PET-MAD-S 1.6+D3(BJ) (machine-learned potential) gives Ga3PAsSb (Imm2, #44) a bulk modulus B0 of 65 GPa. PET-OMAD-S (machine-learned potential) gives Ta3Nb2N5 (Amm2) a bulk modulus B0 of 308 GPa. SevenNet-l3i5 (machine-learned potential) gives WCrCuAl5 (P4/mmm, #123) a bulk modulus B0 of 156 GPa. MACE-MPA-0 (machine-learned potential) predicts that Fe3Pt2Ni3 (P4mm) has a bulk modulus B0 of 197 GPa. SevenNet-l3i5 (machine-learned potential) predicts that MgZnGe2O6 (R3, #146) has a bulk modulus B0 of 161 GPa. EAM (force field) predicts that TaW4Ti3 (Cmmm, #65) has a bulk modulus B0 of 189 GPa. DFT (PBE) gives Li3LaPSb (P3m1) a bulk modulus B0 of 47 GPa. DFT (PBE) gives β-nickel monoaluminide a bulk modulus B0 of 158 GPa. Measurements on it find a bulk modulus of 158 GPa. DFT (PBEsol) predicts that ScGaB2N4 (P-42m, #111) has a bulk modulus B0 of 235 GPa. TPSS predicts that cubic PbZrO3 (Pm-3m) has a bulk modulus B0 of 165 GPa. In the lab, PbZrO3 (orthorhombic (I), Pbam) shows a bulk modulus of 154 GPa (K0' fixed at 4, Birch-Murnaghan fit, X-ray diffraction). DFT (PBE) gives TiSiO4 (titanium orthosilicate) (F-43m, #216) (on the lattice of ZrSiO4) a bulk modulus B0 of 61 GPa. TPSS gives delta-hafnium mononitride a bulk modulus B0 of 280 GPa. Experiment gives it a bulk modulus of 260 GPa. DFT (PBEsol) predicts that VMoSi4 (Cmmm) has a bulk modulus B0 of 202 GPa. SevenNet-0 (machine-learned potential) gives CdZn2Al2O6 (R3m, #160) a bulk modulus B0 of 149 GPa. rigid-ion Morse (force field) gives Zr6SiGeO16 (C2, #5) a bulk modulus B0 of 246 GPa. PET-OMAD-S (machine-learned potential) gives Ga6AsSb5 (Cm, #8) a bulk modulus B0 of 50 GPa. PW91 gives Rh (Fm-3m) a bulk modulus B0 of 253 GPa. Experiment gives it a bulk modulus of 270.4 GPa (measurement temperature between 1 and 300 K). SevenNet-l3i5 (machine-learned potential) predicts that ordered In0.5Ga0.5Sb (P3m1, #156) has a bulk modulus B0 of 34 GPa. DFT (PBEsol) predicts that In2SiF6 (Fm-3m, #225) has a bulk modulus B0 of 24 GPa. PET-OMAD-S (machine-learned potential) gives Ta3NbWMo3 (Cmm2, #35) a bulk modulus B0 of 218 GPa. DFT-LDA predicts that AgCuCl2 (P3m1, #156) (on the lattice of AgCuBr2) has a bulk modulus B0 of 24 GPa. PET-MAD-S 1.6 (machine-learned potential) gives OsSe2 (osmium diselenide) (Pnnm, #58) a bulk modulus B0 of 166 GPa. SevenNet-0 (machine-learned potential) gives FeCoNi2 (Pmmm, #47) a bulk modulus B0 of 142 GPa. RPBE+D3 gives S (sulphur) (P3121, #152) (remark: doubtful: it relaxed to a cell whose proportions differ from the given one's by over 8%) a bulk modulus B0 of 13 GPa. In the lab, S (orthorhombic, Fddd) shows a bulk modulus of 7.7 GPa.